{"compound": "trigonal SnPbBr6", "space_group": "P312", "method": "r2SCAN+D3(BJ)", "CBM effective mass [m_e]": 0.79}
{"compound": "monoclinic NiPtPd2Fe4", "space_group": "C2/m", "method": "PBEsol", "electronic density of states near the Fermi level (within about 0.2 eV) [states/eV per atom]": 0.659, "spin polarization near E_F [%]": -53.15, "highest spin moment of any atom [μ_B]": 2.889}
{"compound": "monoclinic Ni3MnF8", "space_group": "P2/m", "method": "PBEsol", "length of lattice vector a [Å]": 4.684, "cell length b [Å]": 3.090, "c lattice constant [Å]": 9.363, "mass per unit volume [g/cm^3]": 4.692, "average nearest-neighbor distance [Å]": 1.997, "conventional-cell β [deg]": 90.28}
{"compound": "rhombohedral Nb3ZrC4", "space_group": "R-3m", "system": "ε_biax = +3% in the (0001) plane", "method": "PBE", "electronic density of states near the Fermi level (within about 0.2 eV) [states/eV per atom]": 0.361, "elastic strain energy [meV atom⁻¹]": 34.38, "mean in-plane normal stress in the tension-positive convention [GPa]": 15.22}
{"compound": "tetragonal SiSn", "space_group": "I-4m2", "method": "GFN1-xTB (tight binding)", "cell volume per atom [A^3/atom]": 18.9}
{"compound": "bcc Fe", "space_group": "Im-3m", "expt.": "volume = 11.64 Å³/atom (10 K, diffraction)", "method": "MEAM (force field)", "cell volume per atom [A^3/atom]": 11.7}
{"compound": "orthorhombic HfZrSr2O6", "space_group": "Pmm2", "method": "PBEsol", "cell volume per atom [A^3/atom]": 14.0}
{"compound": "zinc-blende BP", "space_group": "F-43m", "system": "-4.5% biaxial strain in the (111) plane", "expt.": "unstrained BP (F-43m): a = 4.538 Å; unstrained BP (sphalerite, F-43m): density = 2.9 g/cm³ (low-temperature form)", "method": "PBEsol", "length of lattice vector a [Å]": 4.403, "mass per unit volume [g/cm^3]": 3.259, "average nearest-neighbor distance [Å]": 1.893, "d_min(B–first shell) [Å]": 1.893, "largest B–ligand distance in the first coordination shell [Å]": 1.947, "(111) out-of-plane strain [%]": 1.050}